Calculated properties

With PBEsol, we obtain for NaSbF6 (sodium antimony hexafluoride) in #225 (P = 6 GPa) a theoretical E_g of 5.27 eV.
With PBEsol, we obtain for Li4Br3Cl in #221 a density of 3.317 g cm⁻³, a mean NN distance of 2.666 Å, an a-axis lattice constant of 5.333 Å, an avg. distance from Cl to its 6 NNs of 2.666 Å and an avg. distance from Br to its 6 NNs of 2.666 Å.
Calculations on w-boron nitride ((10-10) in-plane biaxial strain of +2%) with PW91 yield a theoretical E_g of 5.17 eV. As measured, unstrained BN (phase not stated) has a band gap of 5.9 eV (298 K).
With LAK, we obtain for SrPd2P2 in #69 a DOS within ~0.4 eV of E_F of 0.366 states/eV per atom.
With PBEsol, we obtain for wurtzite zinc monoxide (P = 6 GPa) a hole effective mass m_h* harmonically averaged over directions of 0.435 m0, a polycrystalline shear modulus in the Voigt-Reuss-Hill approximation of 34.24 GPa, a Hill-averaged Young's modulus of 96.37 GPa, a c11 of 221.4 GPa and a c12 of 156.3 GPa. Experimentally, ZnO (P63mc) at ambient pressure has a shear modulus of 45.5 GPa (single crystal, 298 K), a Young's modulus of 129 GPa (approximate, value used for microwire) and a C12 of 121.1 GPa (single crystal). Experimentally, ZnO (wurtzite, P63mc) at ambient pressure has a hole mass of 0.59 m_e (single value). Experimentally, ZnO (zincite, P63mc) at ambient pressure has a C11 of 209.7 GPa (single crystal, 298 K).
With r2SCAN+rVV10, we obtain for AuCu3-type ScIn3 in #221 a DOS within ~0.2 eV of E_F of 0.459 states/eV per atom.
With r2SCAN, we obtain for Al3GaP4 in #215 (remark: doubtful: it includes the strain energy of another functional's geometry) a formation energy per atom of -0.69 eV atom⁻¹.
Calculations on cubic aluminum monophosphide (+2% [111] uniaxial strain) with HSE06@PBE yield a theoretical lowest direct band-gap energy E_dir of 3.926 eV. Measurements on unstrained AlP (cubic, F-43m) find a smallest direct gap of 3.6 eV (4.2 K, at Γ point).
With PBEsol, we obtain for γ-MoC in P-6m2 an elastic-constant Debye temperature T_D of 821.0 K. Experiment gives MoC (phase not stated) a Debye temperature of 620 K.
Calculations on cubic perovskite potassium trifluoromagnesate with LDA yield a polycrystalline shear modulus in the Voigt-Reuss-Hill approximation of 54.81 GPa, a Hill-averaged Young's modulus of 136.3 GPa, a c11 of 172.3 GPa, a c12 of 46.88 GPa and a c44 of 50.10 GPa. Experiment gives KMgF3 (Pm-3m) a shear modulus of 47 GPa (cubic perovskite), a C11 of 138 GPa, a C12 of 44.1 GPa (298 K, ultrasonic pulse superposition) and a C44 of 50 GPa (298 K, ultrasonic pulse superposition).
With PBEsol, we obtain for GaAlN2 in #166 a density of 5.849 g cm⁻³, a mean NN distance of 2.055 Å, an a-axis lattice constant of 2.925 Å, a c of 14.33 Å and an average distance from the Ga site to its 6 nearest neighbors of 2.098 Å.
With r2SCAN, we obtain for ε-zirconium(II) hydride (P = 16 GPa) an electron-phonon resistivity at 300 K of 9.8 μΩ cm.
Calculations on half-Heusler ZrCoAs with AM05 (remark: without LO-TO splitting) yield an ω_max(Γ) of 259 1/cm.
With GW (G₀W₀@PBEsol), we obtain for LiZnN (lithium zinc nitride) in #216 (P = 10 GPa) a theoretical E_g of 1.98 eV. When LiZnN (F-43m) at ambient pressure is measured, the band gap is 1.98 eV (photoacoustic spectroscopy).
With PBEsol, we obtain for Be3ZnSe4 in #215 a theoretical E_g of 2.55 eV.
With PBE, we obtain for TaRuAgAl in I-4m2 a DOS within ~0.2 eV of E_F of 0.975 states/eV per atom and an average Fermi velocity of 3.161 10⁵ m/s.
With LDA, we obtain for Mo3Ag in #223 a DOS within ~0.2 eV of E_F of 0.759 states/eV per atom.
With PBEsol, we obtain for MgZnSe2 in #166 (remark: doubtful) a static dielectric constant ε_0 of 35.1.
With r2SCAN, we obtain for calcite calcium carbonate in #167 (P = 10 GPa) a hole effective mass m_h* harmonically averaged over directions of 2.429 m0.
With r2SCAN, we obtain for B2 cobalt monoaluminide a total EPC strength λ of 0.056 and an electron mean free path λ (300 K) of 85.50 nm.
Calculations on TaMoN2 in #25 with r2SCAN yield a formation energy per atom of -0.88 eV atom⁻¹.
Calculations on LiMg in Cmme (2 + 2 superlattice) with PBEsol yield a total EPC strength λ of 0.300 and an electron mean free path λ (300 K) of 16.58 nm.
Calculations on zinc-blende ZnS in F-43m (-1% uniaxial strain along [110]) with PBE+D4+U yield a hole effective mass m_h* harmonically averaged over directions of 0.406 m0, a total energy per atom referenced to zero strain of 0.619 meV/atom and a longitudinal stress in uniaxial tension (+) or compression (−) of -0.967 GPa. As measured, unstrained ZnS (zincblende, F-43m) has a hole mass of 0.59 m_e (300 K).
With PET-OMAD-S (machine-learned potential), we obtain for NaLi2Co3O6 in C2/m a V/N of 8.4 A^3/atom.